Computed values

LaCuHf2O6 (space group P4/mmm) by CHGNet 0.3.0 (machine-learned potential) (remark: without LO-TO splitting) → top zone-centre optical mode 733 cm-1
Pb2ZrSnO6 (space group Pmm2) by SevenNet-l3i5 (machine-learned potential) (remark: without LO-TO splitting) → top zone-centre optical mode 674 cm-1
TiTaMo2 (space group Fm-3m) by MACE-MPA-0 (machine-learned potential) (remark: without LO-TO splitting) → top zone-centre optical mode 220 cm-1
GaS, sheet, +2.4% biaxial strain in its plane by DFT-LDA (remark: without LO-TO splitting) → top zone-centre optical mode 361 cm-1
Y2ScInN4 (space group Pmmm) by PET-MAD-S 1.6 (machine-learned potential) (remark: without LO-TO splitting) → top zone-centre optical mode 598 cm-1
SnCO4 (space group I-4) by MACE-MPA-0+D3(BJ) (machine-learned potential) (remark: without LO-TO splitting) → top zone-centre optical mode 916 cm-1
GeC (space group P3m1), -3% equibiaxial strain in (0001) by r2SCAN meta-GGA (remark: without LO-TO splitting) → top zone-centre optical mode 818 cm-1
CsCl-type RbCl, uniaxial strain ε = +2.4% along [110] by SevenNet-l3i5 (machine-learned potential) (remark: without LO-TO splitting) → top zone-centre optical mode 94 cm-1 [expt.: RbCl (Fm-3m): highest zone-centre phonon 118 cm⁻¹ (film, far-infrared transmission)]
AgInSb2 (space group P-6m2) by MACE-MPA-0 (machine-learned potential) (remark: without LO-TO splitting) → top zone-centre optical mode 130 cm-1
Fe2Ni (space group Cmme) by EAM (force field) (remark: without LO-TO splitting) → top zone-centre optical mode 372 cm-1
MnFeCo3Ni3 (space group P-4m2) by MEAM (force field) (remark: without LO-TO splitting) → top zone-centre optical mode 298 cm-1
ZrCoP (space group F-43m) by DFT (PBE) (remark: without LO-TO splitting) → top zone-centre optical mode 288 cm-1
RbO3Cl (space group R3m), uniaxial [1-100] strain of +1.6%, laterally clamped by DFT (PBE) (remark: without LO-TO splitting) → top zone-centre optical mode 877 cm-1
CsAsF6 (space group R-3) by PET-OMAD-S (machine-learned potential) (remark: without LO-TO splitting) → top zone-centre optical mode 662 cm-1
TiTaSi2 (space group P-6m2) by r2SCAN meta-GGA (remark: without LO-TO splitting) → top zone-centre optical mode 418 cm-1
GaAlPSb (space group P3m1) by DFT-LDA (remark: without LO-TO splitting) → top zone-centre optical mode 386 cm-1
MoS2, 2D sheet, same cell size and shape as MoSe2 by DFT (PBE) (remark: without LO-TO splitting) → top zone-centre optical mode 436 cm-1
ScTaO4 (space group Pnc2), uniaxial strain ε = -0.8% along [001] by DFT (PBEsol) (remark: without LO-TO splitting) → top zone-centre optical mode 843 cm-1
GaNbCS (space group R3m) by PET-OMat-S (machine-learned potential) (remark: without LO-TO splitting) → top zone-centre optical mode 464 cm-1
RhCoAl2 (space group P4/mmm), uniaxial strain ε = +0.75% along [100] by DFT (PBE) (remark: without LO-TO splitting) → top zone-centre optical mode 366 cm-1
TlGaBi2 (space group P3m1) by PET-OMat-S (machine-learned potential) (remark: without LO-TO splitting) → top zone-centre optical mode 153 cm-1
quartz (SiO2) (space group P3121), +2.25% biaxial strain in (0001), no Poisson relaxation by Tersoff (force field) (remark: without LO-TO splitting) → top zone-centre optical mode 1196 cm-1 [expt.: unstrained SiO2 (P3221): highest zone-centre phonon 1157 cm⁻¹ (1.5 K, infrared reflectivity fit)]
Ti2MnOs (space group Fm-3m), external pressure of 4.5 GPa by DFT (PBE) (remark: without LO-TO splitting) → top zone-centre optical mode 303 cm-1
zinc-blende SiGe (space group F-43m), +2.4% biaxial strain in the (110) plane, other dimensions held by Tersoff (force field) (remark: without LO-TO splitting) → top zone-centre optical mode 427 cm-1 [expt.: Si0.5Ge0.5 (diamond-type random alloy, Fd-3m): highest zone-centre phonon 490 cm⁻¹ (film, 300 K, Raman scattering)]
BN, 2D sheet, biaxially strained in plane by +1% by rev-vdW-DF2 (remark: without LO-TO splitting) → top zone-centre optical mode 1289 cm-1
GaAlAs2 (space group P3m1) by DFT-LDA (remark: without LO-TO splitting) → top zone-centre optical mode 363 cm-1
Ge3SSeTe (space group P3m1) by PET-OMat-S (machine-learned potential) (remark: without LO-TO splitting) → top zone-centre optical mode 230 cm-1
SnSe2 (space group I-42d) by MACE-MPA-0 (machine-learned potential) (remark: doubtful: it relaxed to a cell whose proportions differ from the given one's by over 8%; without LO-TO splitting) → top zone-centre optical mode 209 cm-1
orthorhombic Ca2Si, +3.6% [100]/[010] shear strain by DFT (PBEsol) (remark: without LO-TO splitting) → top zone-centre optical mode 265 cm-1
Ga3BP3Sb (space group P3m1) by PET-OMat-S (machine-learned potential) (remark: without LO-TO splitting) → top zone-centre optical mode 571 cm-1
TiN (space group Fm-3m), same cell size and shape as ScN by MACE-MPA-0 (machine-learned potential) (remark: without LO-TO splitting) → top zone-centre optical mode 260 cm-1
Pb2HfTiS6 (space group Amm2) by PET-OMat-S (machine-learned potential) (remark: without LO-TO splitting) → top zone-centre optical mode 389 cm-1